Crystal	Space group	Case	Functional	Volume [Å³/atom]	observed
BaCu2SiSe2Te2	C2	-	DFT (r2SCAN)	27.6	-
Ge3C	P-4m2	-	DFT (r2SCAN)	16.9	-
Y2PdAg	Fm-3m	-	DFT (r2SCAN)	22.6	-
CdPb3Sn2Se6	Pm	at a pressure of 3 GPa	DFT (r2SCAN)	26.4	-
Ge2S3Te	P3m1	-	r2SCAN+rVV10	21.7	-
FeMn4	I4/m	-	DFT-PBEsol	10.6	-
BaAl2O4	Ama2	-	r2SCAN+D4	14.7	BaAl2O4 (P6322): volume = 14.88 Å³/atom (diffraction)
RbKMgH4	I4mm	-	PET-OMAD-S (machine-learned potential)	16.1	-
Ga6P2As3Sb	P-4m2	+1% (001) biaxial strain	GFN1-xTB (tight binding)	24.5	-
Zr3Nb3Ir2	Pmm2	-	DFT-PBEsol	17.8	-
Ba2N2H	C2/c	+2% (001) biaxial strain	vdW-DF2	22.9	-
CaHfGa	P4/nmm	-	DFT-PBEsol	24.3	-
Ga2SnGeSe2	R3m	-	SCAN+rVV10	26.2	-
Sn4Se3Te	R-3m	-0.75% biaxial strain in the (0001) plane	HISS	28.0	-
TaNbAsP	Imm2	-	PET-OMat-S (machine-learned potential)	16.9	-
SrGa4O7	C2/c	uniaxial [010] strain of +0.75%	DFT (r2SCAN)	14.3	unstrained SrGa4O7 (C2/c): volume = 14.11 Å³/atom (diffraction)
K2CdSnS4	C2	-	DFT (r2SCAN)	28.7	-
wurtzite MgO	P63mc	-	PET-MAD-S 1.6 (machine-learned potential)	11.8	MgO (Fm-3m): volume = 9.35 Å³/atom (300 K, diffraction)
C4O6	P21/c	at a pressure of 4 GPa	rVV10	9.7	-
C2SbO3	C2/m	-	HSE06+D3	13.7	-
CdS	P63mc	at 10 GPa	r2SCAN0	22.3	CdS (F-43m) at ambient pressure: volume = 24.81 Å³/atom (diffraction)
ScIn2AlN4	Pmm2	-	DFT-PBEsol	11.2	-
Si2SO3	C2	-	DFT-PBEsol	16.7	-
VW2TiSi8	P4/mmm	-	DFT (LDA)	13.1	-
Ti4N3	I4/mmm	-	PET-MAD-S 1.6 (machine-learned potential)	10.7	-
Ca4S3Se	P4/mmm	-	DFT (r2SCAN)	23.9	-
TiNbZn2	P4/mmm	uniaxial [100] strain of +2%	DFT-PBEsol	15.2	-
MgCdAg2	Fm-3m	-	WC	17.9	volume = 18.29 Å³/atom (diffraction)
Cu2Al2STe3	C2	-	mBEEF	24.7	-
HfRh2Zn	Fm-3m	-	hybrid DFT (HSE06)	15.1	-
Nb4Ni4SiGe3	I4mm	uniaxial [110] strain of -0.75%	hybrid DFT (HSE06)	13.9	-
Ir2Ag5	C2/m	-	hybrid DFT (HSE06)	16.7	-